Calculated properties

Task: estimate the r2SCAN+rVV10 result for a freestanding sheet of Hf₂ZrS₂Se₄ (Cm, No. 8) (2 layers).
Answer: calculated lowest direct band-gap energy E_dir 0.925 eV

Q: What does HSE06@PBE give for a (100)-oriented KLaHf₂O₆ surface (I-42m, No. 121) (11.4 Å film)?
A: The calculated lowest direct band-gap energy E_dir is 5.539 eV.

Task: estimate the PBE0@PBE result for a (100)-oriented HfO₂ surface (Pca2₁, No. 29) (7.9 Å film).
Answer: calculated lowest direct band-gap energy E_dir 6.618 eV
As measured, bulk HfO2 (monoclinic, P21/c) has a smallest direct gap of 5.61 eV (powder, 300 K, diffuse reflectance).

Q: What does r2SCAN give for the (100) surface of Ga5As2Sb3 (Imm2) (8.4 Å film)?
A: The calculated lowest direct band-gap energy E_dir is 1.040 eV.